DFT results

At the r2SCAN level, β-GaN shows a cell volume per atom of 11 Å^3/atom. Measurements on GaN (P63mc) find a volume of 11.52 Å³/atom (diffraction).

At the r2SCAN level, rock-salt LuS (Fm-3m) shows a ΔE_f of -2.1 eV atom⁻¹. In the lab, it shows a formation enthalpy of -416.6 kJ/mol (powder, 298 K, Knudsen effusion mass spectrometry with Gibbs-Duhem integration).

At the r2SCAN level, tetragonal TaNi2B2 (I4/mmm) shows a ΔE_f of -0.6 eV atom⁻¹.

At the r2SCAN level, monoclinic Tl2TiTa2WO11 (C2/c) shows a ρ of 9.35 g/cm3, an energy above the convex hull of competing phases of 50 meV/atom and an E_coh of 6.33 eV atom⁻¹.

At the r2SCAN+U level, rhombohedral Gd7Mo7O30 (R-3) (remark: the magnetic order is undecided) shows a net spin moment of 1.0 μB per atom.

At the HSE06+D3 level, Bi2SnTe4 (R-3m) shows a cell volume per atom of 32 Å^3/atom.

According to HSE06, tetragonal PtSe (P4_2/mmc) has a calculated band gap of 1.0 eV.

According to r2SCAN, rhombohedral Hf3B2C2 (R-3m) has an intrinsic resistivity at 300 K of 14 μΩ·cm.

At the r2SCAN level, MgSc(CN2)N (R3m) shows a ρ of 3.07 g/cm3, an energy above the convex hull of competing phases of 71 meV/atom and an E_coh of 5.78 eV atom⁻¹.

At the r2SCAN+rVV10 level, monoclinic Na2S3 (C2/c) shows a compression modulus of 20 GPa.

According to r2SCAN+rVV10, tetragonal HgIn2Te4 (100) (P-42c) has an ionization potential of 5.2 eV.

According to Boltzmann equation in PET-MAD, on a structure that the potential relaxed and DFT didn't, zinc-blende GeSi (F-43m) (temperature: 300) has an average isotopically pure lattice thermal conductivity at 300 K (BTE, machine-learning potential) of 189.89 W/(m·K), a proportion of lattice thermal conductivity due to interband phonon tunnelling at 300 K (Boltzmann transport, machine-learned interatomic potential) of 0.27 %, a fraction of the scattering of heat-carrying phonons arising from four-phonon (4ph) processes at 300 K in a Boltzmann transport calculation with a machine learning interatomic potential (MLIP) of 16.4 % and a phonon mean free path at 50% cumulative lattice thermal conductivity at 300 K (BTE, machine-learning potential) of 1157.6 nm.

At the ensemble Monte Carlo (on r2SCAN's valleys corrected by HSE06) level, hexagonal LiSrP (P6_3/mmc) shows an electron drift velocity under an applied field of 100 kV/cm of 0.64 10⁷ cm/s.

According to r2SCAN, monoclinic Y2B5 (P2_1/c) has a compression modulus of 131 GPa.

According to r2SCAN, orthorhombic Cs2HfO3 (Cmce) has a shear modulus G of 12 GPa and a Young's modulus of 32 GPa.

According to r2SCAN, cubic Nb12GaGe3 (311) (Fm-3) has a surface energy γ of 2.1 J m⁻².

According to Boltzmann equation in r2SCAN+U, MoO2F (I4/m) (temperature: 300) has a r2SCAN+U average phonon linewidth-to-frequency ratio at 300 K of 2.4 % and a proportion of κ_lat due to intermode phonon tunnelling at 300 K (Boltzmann transport, r²SCAN+U) of 7.63 %.

According to Slack's formula on r2SCAN's elastic constants, trigonal GeRe2O6 (P-31m) has a lattice thermal conductivity at 300 K from the Slack model of 33.8 W/(m·K).

According to HSE06, monoclinic ScSe2 (C2/m) has a calculated minimum direct band gap of 2.03 eV.

According to PBEsol, rhombohedral Ba4InSnSb2O12 (R-3m) has a shear modulus G of 82 GPa and a Young's modulus of 205 GPa.

At the HSE06+D3 level, rhombohedral CaSn2N2 (R-3m) shows a calculated band gap of 1.6 eV.

At the r2SCAN with the gap of HSE06, with independent particles level, orthorhombic BaBi3O4TeI (Pmn2_1) shows a k (film, λ = 248 nm) of 1.55 and a film refractive index at 248 nm of 2.41.

At the r2SCAN+rVV10 with independent particles and HSE06's gap, at 589 nm level, orthorhombic K2MgTe2 (Ibam) shows a double refraction at 589 nm (if that is longer than the direct-gap wavelength) of 0.048 and a refractive index at 589 nm (for photon energies below the direct gap) of 2.20.

According to r2SCAN, tetragonal Ta7Fe17Ga8 (I4mm) has a ρ of 10.90 g/cm3, an energy above the convex hull of competing phases of 62 meV/atom, an E_coh of 5.06 eV atom⁻¹ and a density of states at the Fermi level of 0.37 per eV per atom.

At the r2SCAN level, tetragonal BaMgGe (P4/nmm) shows a net spin moment of 0.0 μB per atom.

According to Boltzmann equation in r2SCAN, monoclinic K2ZnGeS4 (C2/c) (temperature: 300) has an average phonon linewidth-to-frequency ratio at 300 K from the Boltzmann transport equation with r2SCAN of 9.90 %.

At the HSE06 level, orthorhombic Hg2CdZnSeS3 (Pmm2) shows a calculated band gap of 1.0 eV.

At the r2SCAN level, LiAgSb (F-43m) shows a compression modulus of 54 GPa.

At the r2SCAN+rVV10 level, TaIrSi (F-43m) shows a ΔE_f of -0.8 eV atom⁻¹.

According to r2SCAN, tetragonal Mn3FeCo4 (P4/mmm) has a shear modulus G of 117 GPa and a Young's modulus of 295 GPa.

At the r2SCAN level, orthorhombic ZnIn(AsO4)F2 (Pna2_1) shows a net spin moment of 0.0 μB per atom.

At the HSE06 level, orthorhombic AgSbSe (Pnma) shows a calculated band gap of 0.6 eV.